Calculated properties

| Crystal | Symmetry | Case | Theory | Calculated band gap [eV] | measured |
|---|---|---|---|---|---|
| ordered Si0.5Ge0.25Sn0.25 | Pmma, orthorhombic | - | PW91 | 0.00 | - |
| ScInGa2O6 | P-3m1 | +4.5% shear strain between [0001] and [1-100] | DFT (PBEsol) | 1.79 | - |
| Mn3PtNi8 | C2/m, monoclinic | - | r2SCAN meta-GGA | 0.00 | - |
| SrHfO3 | Pnma, orthorhombic | - | PBE0@PBE | 6.79 | SrHfO3 (Pnma): band gap 6.1 eV (film, spectroscopic ellipsometry) |